B27 TiSi, at p = 4 GPa by GGA-PBE → electronic DOS in a window of about ±0.2 eV centered on the Fermi energy 0.301 states/eV per atom
C1 Hf1 Si1 W1 (space group R3m, rhombohedral) by r²SCAN → cell volume per atom 14.2 Å³/atom
F1 Rb1 (space group Fm-3m, cubic), +2% uniaxial strain parallel to [110] by DFT-LDA → mass per unit volume 4.223 g/cc, average nearest-neighbor distance ⟨dNN⟩ 2.730 Å, shortest F–neighbor distance in the first coordination shell 2.730 Å, maximum first-shell F–neighbour separation r_max 2.744 Å, mean transverse normal strain -0.718 %; vs observed: unstrained F1 Rb1 (NaCl structure, Fm-3m): density 3.8665 g/cm³
In3PSb2 (space group Imm2), +1.5% uniaxial strain along [100], other dimensions held by revPBE+D3 → strain-induced change in total energy 1.842 meV/atom, uniaxial normal stress (compression negative) 1.196 GPa
GeScSbTe4 (space group R3m), +1.6% biaxial strain in the (0001) plane by rev-vdW-DF2 → lattice parameter along the a axis 4.253 Å, c-axis length 40.82 Å, mass per unit volume 5.840 g/cc, average nearest-neighbor distance ⟨dNN⟩ 2.928 Å, shortest Te–neighbor distance in the first coordination shell 2.854 Å, maximum first-shell Te–neighbour separation r_max 3.313 Å
Hf2 O6 Pb1 Sr1 (space group Amm2, orthorhombic), -1.6% uniaxial strain parallel to [010] by GGA-PBEsol → strain-induced change in total energy 2.862 meV/atom, uniaxial normal stress (compression negative) -3.975 GPa
Ag2Ga2SSe3 (space group P3m1), on the lattice of In2Ga2SSe3 by PBE+D3(BJ) → electronic DOS in a window of about ±0.2 eV centered on the Fermi energy 0.732 states/eV per atom
In1 N2 Y1 (space group P-3m1, trigonal), at p = 6 GPa by GGA-PBEsol → change in cell volume -3.197 %
Hf2 Nb1 O8 Ti1 (space group P-42m, tetragonal), uniaxial [001] strain of +1.6%, laterally clamped by MACE-MPA-0 (machine-learned potential) → strain-induced change in total energy 3.686 meV/atom, uniaxial normal stress (compression negative) 6.712 GPa
Na1 O2 Tm1 (space group I41/amd, tetragonal), +3% isotropic strain within the (001) plane by GGA-PBE → cell volume per atom 13.9 Å³/atom
Co1 Ni2 Sn6 (space group I4/mmm, tetragonal) by SevenNet-0 (machine-learned potential) → cell volume per atom 20.6 Å³/atom
Ni3 Sn4 (space group C2/m, monoclinic), uniaxial [001] strain of -1.5%, laterally clamped by MACE-MPA-0 (machine-learned potential) → strain-induced change in total energy 2.200 meV/atom, uniaxial normal stress (compression negative) -2.641 GPa
Mo1 Re1 Se4 (space group P-6m2, hexagonal) by GGA-PBE → electronic DOS in a window of about ±0.2 eV centered on the Fermi energy 0.544 states/eV per atom
Ag1 Cu1 In1 Sn1 (space group Pm, monoclinic), at p = 4.5 GPa by GGA-PBEsol → lattice parameter along the a axis 5.396 Å, lattice constant b 4.188 Å, c-axis length 6.554 Å, mass per unit volume 9.084 g/cc, average nearest-neighbor distance ⟨dNN⟩ 2.675 Å, shortest Ag–neighbor distance in the first coordination shell 2.653 Å
Fe2 O6 Pb1 Sn1 (space group P4/mmm, tetragonal) by r²SCAN → formation enthalpy -1.26 eV per atom
Na6 Sb2 Zn1 (space group C2/m, monoclinic) by PET-OMAD-S (machine-learned potential) → formation enthalpy -0.24 eV per atom
W3VO8 (space group C2/m) by GGA-PBEsol → W-site bond length averaged over the 6 nearest neighbours 1.998 Å
Ti6GaBSb (space group P-6), at 16 GPa by GGA-PBEsol → electronic DOS in a window of about ±0.2 eV centered on the Fermi energy 0.617 states/eV per atom
α-quartz SiO2 (space group P3221, trigonal), -0.5% isotropic strain within the (0001) plane by DFT-LDA → strain-induced change in total energy 0.332 meV/atom, ⟨σ∥⟩ (tension positive) -0.437 GPa
Ga1 Se1 Te1 Tl1 (space group R3m, rhombohedral) by MACE-MPA-0+D3(BJ) (machine-learned potential) → Voigt–Reuss–Hill shear modulus 14.85 GPa, polycrystalline Young's modulus (Hill) 37.78 GPa, c11 63.41 GPa, c12 23.30 GPa, c13 12.44 GPa, c33 37.51 GPa
Ge3 Mn10 Si3 (space group P-62m, hexagonal) by GGA-PBE → largest atomic spin magnetic moment 2.970 Bohr magnetons
O6 Sr1 V3 (space group R3m, rhombohedral) by PBE+U → cell volume per atom 11.1 Å³/atom
monoclinic HfO2, +3% isotropic strain within the (100) plane by PET-OMat-S (machine-learned potential) → cell volume per atom 12.1 Å³/atom; vs observed: unstrained HfO2 (P21/c): volume 11.53 Å³/atom (diffraction)
BaSrHf2O6 (space group P4/mmm) by LAK → effective mass of electrons 0.50 m_0